Simulation summary

CoCuIn (P3m1, #156) by GGA-PBE → volume 14.7 A^3/atom
gold by r²SCAN → volume 17.6 A^3/atom [expt.: volume 16.96 Å³/atom (diffraction)]